{"formula": "Ag2Sn2Si3GeTe8", "sg": "C2/m", "xc": "GGA-PBEsol", "average volume per atom [Å3/atom]": 25.4}
{"formula": "Nb2O5 (diniobium pentoxide)", "sg": "Pbam", "xc": "GGA-PBEsol", "average volume per atom [Å3/atom]": 17.2, "measured": "Nb2O5 (C2/c): volume = 11.91 Å³/atom (diffraction)"}
{"formula": "La8As3NS3", "sg": "R-3m", "xc": "PET-OMat-S (machine-learned potential)", "average volume per atom [Å3/atom]": 28.2}
{"formula": "In5As3PSb", "sg": "P1", "xc": "GGA-PBEsol", "average volume per atom [Å3/atom]": 28.6}
{"formula": "Li2SnS2Se", "sg": "Cmc21", "xc": "PET-OMAD-S (machine-learned potential)", "average volume per atom [Å3/atom]": 22.9}
{"formula": "Tl2ReCl6", "sg": "Fm-3m", "xc": "r²SCAN", "remark": "not the ground state", "average volume per atom [Å3/atom]": 26.9}
{"formula": "LiY3", "sg": "P63/mmc", "xc": "HSE", "average volume per atom [Å3/atom]": 30.7}
{"formula": "CsKV2N4", "sg": "I-4m2", "xc": "OFR2", "average volume per atom [Å3/atom]": 17.6}